Calculated properties

Q: What does SevenNet-l3i5 (machine-learned potential) give for SbFeO3 (R3m, rhombohedral) (under uniaxial strain of +1.5% in the [0001] direction)?
A: The atomic volume is 13.8 Å3/atom.

Q: What does DFT (PBE) give for defect chalcopyrite Ga2ZnSe4 (under biaxial strain of +1% in the (001) plane)?
A: The atomic volume is 25.3 Å3/atom.

Q: What does rVV10 give for Ga2TeSe (P-6m2, hexagonal) (under 1 GPa)?
A: The atomic volume is 27.6 Å3/atom.

Experiment gives CsGeI3 (R3m) a volume of 42.79 Å³/atom (293 K, diffraction).
Q: What does rev-vdW-DF2 give for cubic CsGeI3 (Pm-3m, cubic)?
A: The atomic volume is 42.5 Å3/atom.